We ran PBE on the (111) facet of cubic rubidium selenide (thickness t = 13.8 Å) and found that its ionization potential is 3.02 eV. When a (010) film of InI (about 12 Å thick) is calculated with LDA, the calculated band gap is 1.35 eV. When the (110) facet of zircon-type hafnium silicate (thickness t = 4.7 Å) is calculated with LDA, the ionization potential is 8.14 eV. We ran r²SCAN+rVV10 on a Re dopant on a W site in Co1 P1 W1 [Pnma] (on 1 of 8 sublattice sites) and found that its density of states within about 0.4 eV of the Fermi level is 0.566 states/eV per atom. We ran PBEsol on a neutral vacancy on the Mg sublattice in ordered Mg$_{0.5}$Cd$_{0.5}$Sn$_{0.5}$Si$_{0.5}$O$_{3}$ [R3] (simulation box of 70 atoms) and found that its net spin moment of the cell is 2 μB and its largest spin moment on one atom is 0.093 μB. When Sb substituting for Pt in K2PtCl4 [P4/mmm] (1 in 4) is calculated with r2SCAN, the net spin moment of the cell is 1 μB and the largest spin moment on one atom is 0.289 μB. When Ag4 Au2 In5 Sn1 [Cm] is calculated with r2SCAN, the density of states within about 0.4 eV of the Fermi level is 0.303 states/eV per atom. When a nanosheet of ordered Mo$_{0.5}$W$_{0.5}$Te$_{2}$ is calculated with HSE06 (remark: doubtful: the step to a band edge, which was taken from another method's bands, may not hold here), the calculated band gap is 1.70 eV. We ran LDA on the (11$\bar{2}$0) facet of 3R-LaCuO$_{2}$ (thickness t = 7.7 Å) and found that its surface energy is 0.92 J/m². When the (010) facet of Hf1 N3 Ti1 Zr1 [Imm2] (thickness t = 8.9 Å) is calculated with PET-MAD-S 1.6 (machine-learned potential), the surface energy is 1.37 J/m². We ran WC on Cu1 Mn1 O2 [P$\bar{1}$] and found that its largest spin moment on one atom is 3.418 μB. In experiments on it, the ordered moment is 3.03 μB (triclinic low-temperature crednerite (C-1 setting), for Mn, 4 K, neutron powder diffraction). When a neutral Co vacancy in FeCoNi [I4mm] (27-atom cell) is calculated with PBEsol, the mean outward shift of the defect site's first shell of neighbours is -0.009 Å and the largest shift of a host atom is 0.020 Å.